Computed values

Calculations on NiHgAsBr (space group P3m1) with SevenNet-l3i5 (machine-learned potential) (remark: doubtful: it relaxed to a cell whose proportions differ from the given one's by over 8%; without LO-TO splitting) yield an ω_max(Γ) of 275 cm-1.
Calculations on rock-salt NaBr (space group Fm-3m) (biaxially strained by +3% in the (001) plane) with PW91 (remark: without LO-TO splitting) yield an ω_max(Γ) of 145 cm-1. Measurements on NaBr (Fm-3m) find a highest zone-centre phonon of 135 cm⁻¹ (film, far-infrared transmission).
Calculations on Ag₂CuSn (space group P3m1) with SevenNet-0 (machine-learned potential) (remark: without LO-TO splitting) yield an ω_max(Γ) of 169 cm-1.
Calculations on In₃Ga₂AlP₆ (space group P3m1) with DFT (PBEsol) (remark: without LO-TO splitting) yield an ω_max(Γ) of 432 cm-1.
With vdW-DF2, we obtain for AlCu (space group P-6m2) (biaxially strained by +0.8% in the (0001) plane) (remark: without LO-TO splitting) an ω_max(Γ) of 277 cm-1.
Calculations on WC-type TaN (+0.8% strain applied along the [1-100] axis) with vdW-DF (remark: without LO-TO splitting) yield an ω_max(Γ) of 515 cm-1.
Calculations on TiHfCN (space group P4/mmm) (+0.8% strain applied along the [001] axis) with PET-OMAD-S (machine-learned potential) (remark: without LO-TO splitting) yield an ω_max(Γ) of 629 cm-1.
Calculations on an atomically thin sheet of Sc₂SeTe₂ with DFT (PBE) (remark: without LO-TO splitting) yield an ω_max(Γ) of 253 cm-1.
With DFT (PBEsol), we obtain for Cd2Zn2S3Se (space group P3m1) (+1% biaxial strain in the (0001) plane) (remark: without LO-TO splitting) an ω_max(Γ) of 329 cm-1.
Calculations on Ga₂BAs₃ (space group P3m1) ((0001) plane strained biaxially by +2%, remaining dimensions unchanged) with MACE-MPA-0 (machine-learned potential) (remark: without LO-TO splitting) yield an ω_max(Γ) of 419 cm-1.
Calculations on Hf₂GeSiO₈ (space group Imm2) with SevenNet-l3i5 (machine-learned potential) (remark: without LO-TO splitting) yield an ω_max(Γ) of 834 cm-1.
With GFN1-xTB (tight binding), we obtain for Ge₂Si (space group I-4m2) (remark: without LO-TO splitting) an ω_max(Γ) of 325 cm-1.
With DFT (PBE), we obtain for TaSbS₅ (space group I4mm) (remark: without LO-TO splitting) an ω_max(Γ) of 508 cm-1.
With PET-OMAD-S (machine-learned potential), we obtain for InBP₂ (space group P3m1) (remark: without LO-TO splitting) an ω_max(Γ) of 692 cm-1.
Calculations on ordered Cd₀.₅Zn₀.₅F₂ (space group Cmmm) (P = 12 GPa) with DFT (PBE) (remark: without LO-TO splitting) yield an ω_max(Γ) of 554 cm-1.
Calculations on ordered Mg₀.₆₂₅Zn₀.₃₇₅Se (space group R3m) with MACE-MPA-0 (machine-learned potential) (remark: without LO-TO splitting) yield an ω_max(Γ) of 328 cm-1.